Ga3AlN4 in Pm, (001) surface by r2SCAN+rVV10 → semilocal electron affinity 3.21 eV, semilocal ionisation energy 6.10 eV
orthorhombic GeMgN2 by r2SCAN → binding energy of a hydrogen-like donor 52.6 meV, orbital radius of a hydrogen-like donor 15.7 Å, static permittivity that screens a point charge 8.7
CuZn3InS5 in C2221 by HSE06 → theoretical band gap 2.18 eV
Cd2ZnTe2Se in Imm2 by r2SCAN+rVV10 → density 5.74 g/cm³, energy above competing phases 44 meV/atom, cohesive energy 2.59 eV/atom
Ca-Ag-In compound CaAg5In7 in Imm2, (011) face, sites: 2 by RPA, on RPBE's structures (remark: relaxed again to a volume 9% larger than its try's) → adsorption energy of CO in the RPA -0.01 eV
Mg3V2O8 in Cmce, Ag on Mg's site by the study of a defect in DD-RSH-CAM (in r2SCAN's lattice) → defect's donor level by DD-RSH-CAM, below the conduction-band bottom 5.44 eV, defect's acceptor level by DD-RSH-CAM, above the valence-band top 3.19 eV, defect's deepest level by DD-RSH-CAM, from the nearer band edge 3.19 eV
CdZn3Te4 (cadmium zinc telluride) in P-43m, (110) face by r2SCAN+rVV10 → semilocal electron affinity 3.85 eV, semilocal ionisation energy 5.42 eV
Zr5Se8 (zirconium selenide) in Cm by r2SCAN → magnetic moment 0.00 μB/atom
Hf2Na4O12Si3 in R-3c by r2SCAN → formation energy -3.01 eV/atom
wurtzite GaN in P63mc, Co on Ga's site by the study of a defect (r2SCAN, against HSE06's band edges) → defect's formation energy in mid-gap, under the growth that favours it 2.51 eV
As7O24PrTi6 in P1 by HSE06 (remark: 4f levels left out) → theoretical band gap 3.34 eV
Ti6Sn5 in P63/mmc by r2SCAN → bulk modulus 111 GPa
Mg2Ni3O8 (magnesium nickel oxide) in C2/m, tungsten replacing nickel by the study of a defect (r2SCAN, along one configuration coordinate) → width of the defect's emission band at half its height, at 300 K 0.48 eV, defect's Huang-Rhys factor 8.0
MgAl2GeN4 in Pmn21, neutral N vacancy by r2SCAN → change of the net moment by a vacancy 1 μB
NdPt3Cu2 in P6/mmm by r2SCAN → density 13.89 g/cm³, energy above competing phases -18 meV/atom, states at Fermi level 0.46 per eV per atom
MgO in Fm-3m, no spin by r2SCAN → volume 9.3 Å³/atom [experiment: MgO (Fm-3m): volume = 9.34 Å³/atom (diffraction)]
Ta-Tc compound Ta3Tc in P4/mmm, (114) face by r2SCAN → work function 3.81 eV
Pa-Os compound PaOs in Pm-3m, neutral osmium monovacancy, in the osmium-rich limit by r2SCAN → formation energy 0.29 eV
Er2FeSi2 (erbium iron silicide) in C2/m by r2SCAN → density 7.93 g/cm³, energy above competing phases 2 meV/atom, states at Fermi level 0.36 per eV per atom
ScO (scandium oxide) in Pmmn, (101) face by r2SCAN → surface energy 0.94 J/m2
Ca7AlIr16O48 (calcium aluminum iridium oxide) in Cm by r2SCAN (remark: the magnetic order is undecided) → largest atomic moment 0.72 μB, magnetisation 0.01 T, lead of parallel spins over the best other order -42 meV per magnetic atom
Sb3SeY4 in R-3m by r2SCAN → density 5.84 g/cm³, energy above competing phases 12 meV/atom, cohesive energy 4.89 eV/atom, states at Fermi level 0.23 per eV per atom
Al15Sn8MoO32 in P1 by r2SCAN → formation energy -2.57 eV/atom
MnP-type IrSi, dilute Cd dopant by r2SCAN → heat of solution of Cd 1.07 eV, heat of solution of Cd at saturation 1.07 eV, change of volume by one atom of Cd 6.9 Å³, binding energy of Cd with a vacancy -0.18 eV
ScCd3 in P63/mmc, (21-30) surface by r2SCAN → work function 4.11 eV
La3Mg3Ru2 in P4/mmm by r2SCAN+rVV10 → formation energy -0.11 eV/atom
FeWO4 (iron tungsten oxide) in P-1 by r2SCAN+U → bulk modulus 149 GPa [experiment: FeWO4 (P2/c): bulk modulus = 136 GPa (powder, high-pressure XRD to 20 GPa)]
La-Pt-Ga compound LaPt3Ga2 in P6/mmm, (30-31) face by r2SCAN → work function 4.00 eV
Mg-Al compound Mg2Al7 in P-31m by r2SCAN → mean energy of a set of vacancies 0.82 eV
La2Rh3Ge (lanthanum rhodium germanide) in R-3m, (01-12) face by r2SCAN → work function 3.23 eV
α-As4S4, (010) face by r2SCAN+rVV10 → surface energy 0.17 J/m2
Ca3SnSe4 (calcium tin selenide) in R-3m by r2SCAN+rVV10 → density 4.38 g/cm³, energy above competing phases 36 meV/atom, cohesive energy 4.45 eV/atom